[DFT-PBEsol] GeO₄Sn (Cmmm), +3% strain applied along the [001] axis: strain-induced change in total energy = 9.325 meV atom⁻¹, axial stress under uniaxial loading (tensile positive) = 9.179 GPa
[DFT-PBEsol] Heusler Au₂InYb (remark: doubtful): lattice parameter a = 6.828 Å, nearest-neighbor distance averaged over all atoms = 2.956 Å, d_min(Au–first shell) = 2.956 Å, maximum first-shell Au–neighbour separation r_max = 2.956 Å [measured: a = 6.86 Å]